When Zn4Te2SSe (#1) is calculated with DFT (PBEsol), the volume is 24.1 Å³ per atom.
We ran MACE-MPA-0 (machine-learned potential) on Mg2InGa3O8 (R-3m) (-1.6% biaxial strain in the (0001) plane) and found that its volume is 11.1 Å³ per atom.
We ran r2SCAN meta-GGA on Co4AlLiSe8 (#216) and found that its volume is 18.7 Å³ per atom.
We ran DFT (PBEsol) on Ca2VN3 (C2/c) (+1.5% biaxial strain in the (001) plane) and found that its volume is 14.0 Å³ per atom. Experiment gives unstrained Ca2VN3 (C2/c) a volume of 14.09 Å³/atom (293 K, diffraction).
We ran EAM (force field) on TaWCo6 (P-6m2) (+1.5% biaxial strain in the (0001) plane) and found that its volume is 12.4 Å³ per atom.
When alpha-ThSi2-type strontium disilicide is calculated with PET-MAD-S 1.6 (machine-learned potential), the volume is 23.0 Å³ per atom. Experimentally, it has a volume of 22.63 Å³/atom (diffraction).
When Ti5PbBa4O15 (#123) (ε_biax = +0.75% in the (001) plane) is calculated with DFT (PBE), the volume is 13.0 Å³ per atom.
When NbTa3C4 (#65) is calculated with DFT (PBEsol), the volume is 11.0 Å³ per atom.
When CuNi2Co2 (#160) (ε_biax = +0.75% in the (0001) plane) is calculated with EAM (force field), the volume is 11.3 Å³ per atom.
We ran DFT (PBE) on In6P3As2Sb (#156) and found that its volume is 29.0 Å³ per atom.
When FeV4S8 (#216) is calculated with SevenNet-0 (machine-learned potential), the volume is 17.0 Å³ per atom.
When HfSiO4 (P-421m) (at 5 GPa) is calculated with PET-MAD-S 1.6 (machine-learned potential), the volume is 9.8 Å³ per atom. When HfSiO4 (I41/amd) at ambient pressure is measured, the volume is 10.73 Å³/atom (diffraction).
We ran DFT (PBEsol) on indium suboxide (#224) and found that its volume is 21.0 Å³ per atom.
We ran PET-OMat-S (machine-learned potential) on sodium chromite (#12) (ε_biax = +3% in the (001) plane) and found that its volume is 11.3 Å³ per atom.
We ran r2SCAN meta-GGA on MoW3O12 (#8) (+2.4% axial strain in the [100] direction) and found that its volume is 14.1 Å³ per atom.
When Fe4LaSb12 (#204) (ε_biax = +2.25% in the (111) plane) is calculated with MACE-MPA-0 (machine-learned potential), the volume is 23.0 Å³ per atom.
We ran PET-MAD-S 1.6 (machine-learned potential) on L1₁-ordered CuPt and found that its volume is 13.6 Å³ per atom.
When Al6TaTi (#65) is calculated with DFT-LDA, the volume is 15.2 Å³ per atom.
We ran PET-MAD-S 1.6 (machine-learned potential) on HfVSiGe (Pmm2) (at 10 GPa) and found that its volume is 14.9 Å³ per atom.
We ran SevenNet-0 (machine-learned potential) on Ga3PAs2 (#44) and found that its volume is 22.7 Å³ per atom.
We ran r2SCAN+rVV10 on Bi5Sb3 (#160) (at a pressure of 4.5 GPa) and found that its volume is 30.9 Å³ per atom.
We ran SevenNet-0 (machine-learned potential) on vacancy-ordered double perovskite potassium hexabromostannate (#225) (ε_biax = -0.8% in the (001) plane) and found that its volume is 34.9 Å³ per atom.
We ran DFT (PBE) on TaGe (#216) and found that its volume is 25.2 Å³ per atom.
We ran PBE+D3(BJ) on MoWS3Se (#156) (ε_biax = +0.8% in the (0001) plane) and found that its volume is 18.1 Å³ per atom.
When SnMn6GeC2 (#123) (ε_biax = -3% in the (001) plane) is calculated with DFT (PBEsol), the volume is 10.4 Å³ per atom.
When antifluorite sodium oxide (ε_biax = +1.6% in the (110) plane) is calculated with DFT (PBE), the volume is 15.1 Å³ per atom. As measured, unstrained Na2O (Fm-3m) has a volume of 14.25 Å³/atom (diffraction).
When Ti2PbSrO6 (#123) is calculated with r2SCAN meta-GGA, the volume is 12.1 Å³ per atom.
We ran vdW-DF-cx on CuCs2F6 (#225) (-1% axial strain in the [111] direction) (remark: doubtful) and found that its volume is 18.2 Å³ per atom. In experiments on unstrained CuCs2F6 (Fm-3m), the volume is 19.41 Å³/atom (diffraction).
When NbH5 (#87) is calculated with PBE+D3(BJ), the volume is 5.7 Å³ per atom.
When MoGeSi (#107) (+4.5% axial strain in the [110] direction) is calculated with PET-OMAD-S (machine-learned potential), the volume is 14.5 Å³ per atom.
When Cu4GeSiO8 (#82) is calculated with DFT (PBE), the volume is 12.0 Å³ per atom.
When GaAgOTe (#160) (at a pressure of 4 GPa) is calculated with MACE-MPA-0 (machine-learned potential), the volume is 17.7 Å³ per atom.